Compound, Space group, System, experiment, Method, Remark, Result
HfFe5Sn2Ge2, Cm, (100)-plane biaxial strain: +2%, -, DFT-PBE, -, lattice parameter a 9.036 Å; unit cell dimension b 5.485 Å; c 7.313 Å; theoretical density 8.348 g/cc; mean distance to the closest neighbouring atom 2.571 Å; d_min(Ge–first shell) 2.558 Å
Ge3ZrO8, Cmmm, -, -, DFT-r2SCAN, -, calculated energy band gap 0.5 eV
PZT 50/50 (Pb2ZrTiO6), Imm2, -, -, rSCAN, doubtful: it includes the strain energy of another functional's geometry, formation energy from the elements -2.7 eV atom⁻¹
CoS2, Pa-3, -, "ordered moment = 0.85 μB (for Co, neutron diffraction)", DFT-HSE06, -, largest local magnetic moment (spin contribution) 1.217 Bohr magnetons
MnCoGeSi, P2_1, "under biaxial strain of +2% in the (001) plane, other dimensions fixed", -, DFT-PBEsol, doubtful, net magnetic moment μ 0.5 μB/atom
AgCrTe2, R3m, -, -, DFT (LDA), -, net magnetic moment μ 0.8 μB/atom
Cd3S2Se, P3m1, -, -, DFT-r2SCAN, -, volume per atom 27 Å³ per atom
Al3B3N5As, P3m1, -, -, SCAN, "doubtful: the cells may differ in a second way, such as a distortion that only some of them made, so their differences needn't come from the stated change", density of states within about 0.4 eV of the Fermi energy 0.091 states/eV per atom
ScWC2, P6_3/mmc, -, -, DFT-PBEsol, -, density of states within about 0.2 eV of the Fermi energy 0.667 states/eV per atom
Pb2SSe, P4/nmm, (001)-plane biaxial strain: -0.75%, -, DFT-r2SCAN, -, directionally averaged hole effective mass (harmonic mean) 0.142 m_e; E(ε) − E(0) 1.548 meV atom⁻¹; avg. in-plane stress (+ = tension) -1.147 GPa
tungsten mononitride (WN), P-6m2, same cell size and shape as TaN, -, PET-MAD-S 1.6 (machine-learned potential), without LO-TO splitting, highest Γ-point phonon frequency 391 cm⁻¹
Fe2CoNi, P4/mmm, (001)-plane biaxial strain: +1%, -, DFT-PBEsol, -, out-of-plane strain normal to (001) -1.390 %